Task: estimate the DFT (r2SCAN) result for Ag$_2$SrSeTe [P3m1].
Answer: mean electron effective mass 0.14 electron masses

Q: What does BEEF-vdW give for FeOI [P2/c]?
A: The net magnetic moment is 0.00 μB per atom.

Q: What does AM05 give for Co$_8$Ru$_4$W$_2$MoNb [I4mm] (at p = 7.5 GPa)?
A: The density of states within about 0.4 eV of the Fermi level is 0.892 states/eV per atom.

Q: What does hybrid DFT (HSE06) give for Ni$_2$Pt$_5$Co$_2$Pd [P2/m] (under uniaxial strain of +2% in the [100] direction)?
A: The net magnetic moment is 0.93 μB per atom.

In the lab, ZrI2 (P21/m) shows a volume of 31.61 Å³/atom (diffraction).
Task: estimate the rev-vdW-DF2 result for ZrI$_2$ (zirconium(II) iodide) [R3m].
Answer: volume 30.5 Å³ per atom

Q: What does HSE06+D3 give for TiZr$_2$S$_3$Se$_3$ [R3] (under uniaxial strain of +0.5% in the [11$\bar{2}$0] direction)?
A: The volume is 23.4 Å³ per atom.

Q: What does HSE06+D3 give for O (oxygen) [P4$_2$/mnm] (at p = 1.5 GPa) (remark: doubtful: two programs disagree under rVV10)?
A: The volume is 15.7 Å³ per atom.

Q: What does DFT (r2SCAN) give for PtCoW$_2$ [Pmmm] (constrained to the W$_2$IrPt lattice)?
A: The Poisson's ratio (Hill average) is 0.314, the longitudinal speed of sound in a polycrystal is 4.451 km/s, the transverse speed of sound in a polycrystal is 2.318 km/s and the elastic Debye temperature is 312.1 K.

Task: estimate the rev-vdW-DF2 result for In$_2$B$_4$N$_5$P [P3m1] (remark: doubtful).
Answer: density of states within about 0.4 eV of the Fermi level 0.243 states/eV per atom

Q: What does DFT-PBEsol give for TlY$_3$ [Pm$\bar{3}$m] (ε$_{biax}$ = +1.5% in the (111) plane, all other strains zero)?
A: The calculated band gap is 0.00 eV.

Task: estimate the rVV10 result for BiUTe [P4/nmm] ((001) plane strained biaxially by +3%).
Answer: volume 32.9 Å³ per atom

Q: What does DFT (LDA) give for Zn$_3$FeHf$_4$ [P4/mmm] (ferromagnetic)?
A: The density of states within about 0.4 eV of the Fermi level is 0.569 states/eV per atom, the spin polarisation near the Fermi level is 9.93 % and the largest spin moment on one atom is 0.715 μB.

Task: estimate the DFT (r2SCAN) result for ordered BaTe$_{0.5}$Se$_{0.5}$ [P4/mmm].
Answer: volume 35.0 Å³ per atom

Task: estimate the hybrid DFT (HSE06) result for Ba4Mg4AsP3O2 [Amm2] (-1.5% biaxial strain in the (010) plane).
Answer: longest distance from O to its first shell of neighbours 2.160 Å and strain normal to the (010) plane 0.153 %

Experimentally, TaNO (P21/c) at ambient pressure has a band gap of 2.37 eV (powder, optical).
Task: estimate the hybrid DFT (HSE06) result for beta-TaNO (at p = 20 GPa).
Answer: calculated band gap 3.09 eV

Task: estimate the MACE-MPA-0 (machine-learned potential) result for HfPdFeGa [F-43m] (remark: not the ground state).
Answer: shear modulus (Hill average) 42.05 GPa, Young's modulus (Hill average) 114.4 GPa, elastic constant C11 165.0 GPa, elastic constant C12 121.6 GPa, elastic constant C44 65.38 GPa and Poisson's ratio (Hill average) 0.360

Q: What does MGGAC give for PdRb$_2$H$_6$ [Fm$\bar{3}$m] (remark: doubtful)?
A: The hole mass (harmonic mean over directions) is 4.567 m_e.

Experimentally, RhNaO2 (R-3m) has a band gap of 1.8 eV (298 K, UV-vis diffuse reflectance).
Q: What does WC give for O3-RhNaO$_2$?
A: The calculated band gap is 1.22 eV.

Q: What does PET-OMat-S (machine-learned potential) give for Pd$_9$Cr$_2$Mg [I4/mmm] (remark: not the ground state)?
A: The shear modulus (Hill average) is 53.25 GPa, the Young's modulus (Hill average) is 136.9 GPa, the elastic constant C11 is 182.4 GPa, the elastic constant C12 is 31.11 GPa, the elastic constant C13 is 94.38 GPa and the elastic constant C33 is 167.0 GPa.

Task: estimate the MEAM (force field) result for C4Si [R3m] (-1.2% uniaxial strain along [0001]).
Answer: volume 6.8 Å³ per atom

Task: estimate the GFN1-xTB (tight binding) result for C2Si3 [Imma] (at 1.5 GPa) (remark: doubtful: it relaxed to a cell whose proportions differ from the given one's by over 8%).
Answer: calculated band gap 0.00 eV

Task: estimate the DFT-PBEsol result for Ga$_6$AsP$_5$ [R3].
Answer: formation energy -0.38 eV per atom

Q: What does DFT (r2SCAN) give for GeO$_2$ (germanium(IV) oxide) [C2/m] (remark: doubtful)?
A: The hole mass (harmonic mean over directions) is 3.595 m_e.

Task: estimate the r2SCAN+D4 result for SOI$_2$ [P2$_1$/m] (constrained to the SOBr$_2$ lattice).
Answer: calculated band gap 1.03 eV

Q: What does PET-OMat-S (machine-learned potential) give for Ga3AlN2Sb2 [Pm] (remark: without LO-TO splitting)?
A: The highest zone-center phonon frequency is 678 cm⁻¹.

Task: estimate the hybrid DFT (HSE06) result for ordered Mg$_{0.75}$Zn$_{0.25}$O [Cmmm] (constrained to the Mg$_3$MnO$_4$ lattice).
Answer: mean distance to the nearest neighbour 2.123 Å and mean distance from the Zn site to its 6 nearest neighbours 2.153 Å

Task: estimate the DFT (LDA) result for MnPtCuAl [F-43m] (spins parallel).
Answer: net magnetic moment 0.86 μB per atom

Task: estimate the LAK result for rhombohedral boron subnitride B$_{13}$N$_2$.
Answer: density of states within about 0.4 eV of the Fermi level 0.173 states/eV per atom

Task: estimate the r2SCAN+D3(BJ) result for C8H18N4O6 [P21/c] (at 1 GPa) (remark: doubtful).
Answer: hole mass (harmonic mean over directions) 5.682 m_e

Task: estimate the GW (G0W0@r2SCAN) result for PdSr$_2$H$_4$ [I4/mmm].
Answer: calculated band gap 1.24 eV

Q: What does PET-OMat-S (machine-learned potential) give for WCo$_2$Ge$_2$ [I4/mmm]?
A: The elastic constant C44 is 21.87 GPa and the Poisson's ratio (Hill average) is 0.413.

Task: estimate the MACE-MPA-0 (machine-learned potential) result for AlNbTi$_2$ [P4/mmm].
Answer: bulk modulus 122 GPa